First-principles data

In experiments on unstrained Pb (Fm-3m), the volume is 30.33 Å³/atom (diffraction). With r2SCAN meta-GGA, we obtain for lead (space group Im-3m) (uniaxial strain ∥ [001]: -0.5%) an average volume per atom of 31.1 A^3/atom.
With PET-MAD-S 1.6 (machine-learned potential), we obtain for AlPd2Pt (space group Fmmm) an E_f of -0.69 eV atom⁻¹.
Calculations on NiPd3Fe4 (space group I4/mmm) (+1.6% (001) biaxial strain) with GGA-PBEsol yield an average volume per atom of 12.8 A^3/atom.
Calculations on CoV4Ta5 (space group P4/mmm) with PET-OMat-S (machine-learned potential) yield an average volume per atom of 15.5 A^3/atom.
Calculations on SnCuAg2 (space group P3m1) with PET-OMat-S (machine-learned potential) (remark: without LO-TO splitting) yield a top zone-centre optical mode of 180 1/cm.
Calculations on Li2SrBaS2F2 (space group P4mm) with GGA-PBEsol yield a shear modulus (VRH average) of 30.24 GPa, a Young's modulus E in the Hill approximation of 75.82 GPa, a C11 of 106.0 GPa, a C12 of 19.86 GPa and a C13 of 36.11 GPa.
With PBEsol+DMFT, we obtain for Ni2VTe6 (space group C2/m) a max. long-lived d moment (PM state) of 2.050 μB and a maximum equal-time d-shell moment of 2.553 μB.
With HSE06 hybrid DFT, we obtain for WO3 (space group Pm-3m) (+3% shear strain between [110] and [001]) a mean nearest-neighbor separation of 1.895 Å, a shortest O nearest-neighbour distance of 1.895 Å and a maximum distance from O to its first-shell neighbors of 1.895 Å.
With MACE-MPA-0 (machine-learned potential), we obtain for GaAl2Fe9 (space group C2/m) (ordered C2/m structure) a transverse wave speed cT in a polycrystalline solid of 3.068 km/s and a Debye temperature from elastic constants of 445.3 K.
Calculations on Pb2SnTiO6 (space group Fm-3m) with SCAN yield a calculated band-gap energy of 3.00 eV.
With r2SCAN meta-GGA, we obtain for Pt3Re (space group P6_3/mmc) (remark: doubtful) a D(E) averaged from about 0.2 eV below to about 0.2 eV above EF of 0.865 states/eV per atom.
Calculations on Pt2PdCo5 (space group R3m) (fixed Co5PdNi2 cell) with GGA-PBEsol yield a D(E) averaged from about 0.2 eV below to about 0.2 eV above EF of 1.074 states/eV per atom, a spin polarization around the Fermi energy of -46.04 % and a largest local spin magnetic moment μ_spin of 1.707 μB.
Calculations on HfCuGa2 (space group Cmcm) with GGA-PBEsol yield an E_f of -0.37 eV atom⁻¹.
Calculations on plutonium dodecaboride (space group Fm-3m) with HSE12s yield a D(E) averaged from about 0.4 eV below to about 0.4 eV above EF of 0.109 states/eV per atom, a spin polarization around the Fermi energy of 21.15 % and a largest local spin magnetic moment μ_spin of 4.239 μB.
With GGA-PBEsol, we obtain for W5Nb2Ta (space group Cmcm) an E_f of -0.08 eV atom⁻¹.
With r2SCAN meta-GGA, we obtain for Fe5Zn4Si (space group P4/mmm) a calculated band-gap energy of 0.00 eV.
With GGA-PBEsol, we obtain for Cu2CdSiSe2Te2 (space group Fmm2) a Debye temperature from elastic constants of 231.9 K.
With GGA-PBEsol, we obtain for RbKH2I4 (space group I4) an E_f of -0.92 eV atom⁻¹.
With r2SCAN meta-GGA, we obtain for Ba2AgLiTe2F2 (space group P-4m2) (fixed LiAgPb2Te2F2 cell) a calculated direct band gap of 2.471 eV.
Calculations on CuIr3Zr2Si4 (space group P-4m2) with optB86b-vdW yield a D(E) averaged from about 0.2 eV below to about 0.2 eV above EF of 0.440 states/eV per atom.
With HSE06+D3(BJ), we obtain for C6H18B3Cl6N3Ge3 (space group R3c) (remark: without LO-TO splitting) a top zone-centre optical mode of 3622 1/cm.
Calculations on Si13C (space group Imm2) (at 5 GPa) with r2SCAN meta-GGA yield a maximum distance from Si to its first-shell neighbors of 2.337 Å and a volume change of -4.398 %.
Calculations on Zn2MnSrBaAs2O2 (space group I4mm) (under biaxial strain of +1% in the (001) plane, other dimensions fixed) with r2SCAN meta-GGA yield a D(E) averaged from about 0.2 eV below to about 0.2 eV above EF of 0.055 states/eV per atom, a spin polarization around the Fermi energy of 42.32 %, a largest local spin magnetic moment μ_spin of 4.358 μB, a ΔE vs. the undeformed cell of 2.395 meV per atom and an average of the two in-plane principal stresses (tension taken as positive) of 2.089 GPa.
With GGA-PBEsol, we obtain for Sn3Ru7 (space group C2/m) a calculated band-gap energy of 0.00 eV.
Calculations on W7BaO9 (space group P4/mmm) with GGA-PBEsol yield a calculated band-gap energy of 0.00 eV.
In experiments on unstrained BeO (wurtzite, P63mc), the band gap is 10.6 eV. With PBE0@PBE, we obtain for beryllium oxide (space group P4_2/mnm) (under biaxial strain of +1% in the (001) plane, other dimensions fixed) a calculated direct band gap of 9.636 eV.
With HSE06 hybrid DFT, we obtain for SnCu2 (space group P6_3/mmc) a calculated band-gap energy of 0.00 eV.
Calculations on GaPdY (space group P-62m) (-2.4% (0001) biaxial strain) with CHGNet 0.3.0 (machine-learned potential) yield an average volume per atom of 19.9 A^3/atom.
Calculations on lithium hexafluorotantalate (space group P4_2/mcm) with r2SCAN meta-GGA (remark: without LO-TO splitting) yield a top zone-centre optical mode of 691 1/cm.
Calculations on Zr4HfTaMo2C8 (space group C2/m) with PET-OMat-S (machine-learned potential) yield an average volume per atom of 11.9 A^3/atom.
Calculations on TaNa3SeTe3 (space group R3m) with HSE06 hybrid DFT yield a calculated direct band gap of 1.428 eV.
With MACE-MPA-0 (machine-learned potential), we obtain for Ni8Pd4Co (space group C2/m) an E_f of 0.04 eV atom⁻¹.